First-principles data

DFT-r2SCAN run on MnNi₂ (I4₁/amd) finished: magnetic moment = 1.60 μB per atom
DFT-HSE06 run on Sc₃Co₂Pd(110) surface (P4/mmm), d_slab = 6.7 Å finished: magnetic moment = 0.19 μB per atom
DFT-HSE06 run on Co₂Pt₃Ni₄(001) surface (C2/m), d_slab = 11.1 Å (remark: doubtful: the run may have ended in a false, metastable or unconverged electronic or spin state) finished: magnetic moment = 1.06 μB per atom
DFT-r2SCAN run on NiPt₅Al₂ (I4/mmm) finished: magnetic moment = 0.15 μB per atom
r²SCAN+rVV10 run on Ti₃Co₂(110) surface (P4/mmm), d_slab = 6.2 Å (remark: doubtful) finished: magnetic moment = 0.13 μB per atom
MVS run on scheelite-type uranium orthosilicate finished: magnetic moment = 0.33 μB per atom
DFT-PBEsol run on CoNiCuAl₃(110) surface (P4mm), d_slab = 6.1 Å finished: magnetic moment = 0.06 μB per atom
HSE12 run on Cs₂KCrBr₆(110) surface (Fm3̄m), d_slab = 15.7 Å finished: magnetic moment = 0.30 μB per atom
SCAN+rVV10 run on MnSeTe (P3m1), atomically thin sheet, layer number N = 1 finished: magnetic moment = 1.03 μB per atom
vdW-DF-cx run on L21 Co₂MnGa(110) surface, d_slab = 8.0 Å finished: magnetic moment = 1.07 μB per atom
r²SCAN+SOC run on Rb₂RuCl₄Br₂(100) surface (I4/mmm), d_slab = 3.6 Å finished: magnetic moment = 0.22 μB per atom
HSE12s run on Fe₄Pt₂Pd₃ (C2/m) finished: magnetic moment = 1.66 μB per atom
DFT-PBEsol run on CoAg₂Al₂ (Fmmm) finished: magnetic moment = 0.33 μB per atom
r²SCAN+rVV10 run on Co₈Al(110) surface (I4/mmm), d_slab = 10.5 Å finished: magnetic moment = 1.56 μB per atom
HISS run on Pd₂Ni(010) surface (Immm), d_slab = 9.2 Å (remark: doubtful: the cells may be in different spin or electronic states, so their differences needn't come from the stated change) finished: magnetic moment = 0.57 μB per atom
DFT-r2SCAN run on CrTiSiN(112̄0) surface (R3m), d_slab = 8.7 Å finished: magnetic moment = 0.71 μB per atom
DFT-r2SCAN run on TaMoFe4 (P-3m1), (10-10) surface, 12.1 Å film (remark: doubtful) finished: magnetic moment = 1.40 μB per atom
DFT-PBEsol run on Pt4NiCu4 (I4/mmm), (001) surface, 5.5 Å film finished: magnetic moment = 0.04 μB per atom
DFT-PBEsol run on Sc₅Co₄Ga(110) surface (P4/mmm), d_slab = 4.4 Å finished: magnetic moment = 0.00 μB per atom
DFT-HSE06 run on MnOF₂(010) surface (P2₁/c), d_slab = 4.9 Å finished: magnetic moment = 1.00 μB per atom
DFT-r2SCAN run on Hf2WTiO8 (Immm) (remark: doubtful) finished: magnetic moment = 0.17 μB per atom
DFT-r2SCAN run on SrAgCrTe3 (P21/m), (010) surface, 8.4 Å film finished: magnetic moment = 0.50 μB per atom
DFT-r2SCAN run on Mn₅Ge(100) surface (Cmmm), d_slab = 7.4 Å (remark: doubtful) finished: magnetic moment = 1.70 μB per atom
DFT-PBEsol run on YFe₄Ge₂(100) surface (P4₂/mnm), d_slab = 7.1 Å finished: magnetic moment = 0.65 μB per atom
DFT-PBEsol run on DyRuAsO(100) surface (P4/nmm), d_slab = 4.0 Å finished: magnetic moment = 1.25 μB per atom
r²SCAN+rVV10 run on Co₅Pd₃(112̄0) surface (R3m), d_slab = 3.9 Å finished: magnetic moment = 1.38 μB per atom
DFT-PBEsol run on Sm₂O₃ (samaria) (P3̄m1), (0001) facet, d_slab = 11.5 Å finished: magnetic moment = 2.00 μB per atom
DFT-r2SCAN run on FeIr₂Rh, (100)-oriented film, ~8 Å thick ({110} of the parent tetragonal lattice), outermost Fe replaced by Co finished: magnetic moment = 0.88 μB per atom
HSE12s run on MoCo8 (I4/mmm), (001) surface, 3.5 Å film finished: magnetic moment = 2.22 μB per atom
BEEF-vdW run on CoPt₃ (I4/mmm) finished: magnetic moment = 0.72 μB per atom; vs measured: Co0.25Pt0.75 (Pm-3m): saturation moment per atom 0.61 μB
r²SCAN+D3(BJ)-ATM run on MoO₂ (molybdenum dioxide) (Fm3̄m), (110) facet, d_slab = 8.7 Å finished: magnetic moment = 0.67 μB per atom
DFT-HSE06 run on Co3Zn (P-6m2), (11-20) surface, 5.0 Å film (remark: doubtful: the cells may be in different spin or electronic states, so their differences needn't come from the stated change) finished: magnetic moment = 1.46 μB per atom